According to WC, InPS<sub>4</sub> [I-4, tetragonal] (+1.5% uniaxial strain along [001], other dimensions held) has a calculated smallest direct gap of 2.367 eV. When unstrained InPS4 (I-4) is measured, the band gap is 3.44 eV.
At the HSE06+D3(BJ) level, Sb<sub>2</sub>AsS<sub>2</sub> [C2/m, monoclinic] shows a calculated smallest direct gap of 0.560 eV.
At the HSE06+D3 level, N [P6<sub>3</sub>/mmc, hexagonal] (+4.5% uniaxial strain along [11-20], other dimensions held) shows a calculated smallest direct gap of 9.358 eV, an energy relative to the unstrained cell of -0.651 meV/atom and a uniaxial stress, positive in tension of 0.214 GPa. Experimentally, N2 (Pa-3) has an optical gap of 8.5 eV (film, 6 K, VUV absorption).
At the HSE06 level, Cs<sub>2</sub>Ac<sub>2</sub>SeS<sub>3</sub> [Pm, monoclinic] (+0.8% uniaxial strain along [100]) shows a calculated smallest direct gap of 3.426 eV.
According to HSE06, Rb2LiScCl6 [Fm-3m] has a calculated smallest direct gap of 5.409 eV.
At the HSE06 level, Ge<sub>6</sub>SiO<sub>8</sub> [F-43m, cubic] shows a calculated smallest direct gap of 3.679 eV and a median energy of the optical transitions of 7.780 eV.
According to OFR2, NaIn<sub>2</sub>GaBr<sub>4</sub> [P2/m, monoclinic] has a calculated smallest direct gap of 1.151 eV.
At the PBE0 level, YSc3S8 [P1] shows a calculated smallest direct gap of 3.365 eV.
According to r²SCAN+SOC, MgZn<sub>3</sub>Se<sub>3</sub>Te [Amm2, orthorhombic] (+3% biaxial strain in the (001) plane) has a calculated smallest direct gap of 1.527 eV.
At the r2SCAN level, RbCdP [P4/nmm, tetragonal] (on the lattice of RbZnP) shows a calculated smallest direct gap of 1.192 eV.
At the LDA level, InAl3N4 [Pmm2] shows a calculated smallest direct gap of 2.274 eV.
According to HSEsol, MgHg<sub>2</sub>Zn<sub>2</sub>Se<sub>5</sub> [I-4m2, tetragonal] has a calculated smallest direct gap of 1.321 eV and a hole mass (harmonic mean over directions) of 0.244 m_e.